CdZn11 [Pmm2]
functional: SevenNet-0 (machine-learned potential)
bulk modulus: 66 GPa

WNbCSi [R3m]
functional: MACE-MPA-0 (machine-learned potential)
bulk modulus: 170 GPa

rhombohedral Sb [R-3m]
functional: CHGNet 0.3.0 (machine-learned potential)
remark: doubtful: it relaxed to a cell whose proportions differ from the given one's by over 8%
volume: 30.7 Å³ per atom
experiment: volume = 29.96 Å³/atom (4 K, diffraction)

MoSeTe, 2D form
functional: HSE06@PBE
computed band gap: 1.59 eV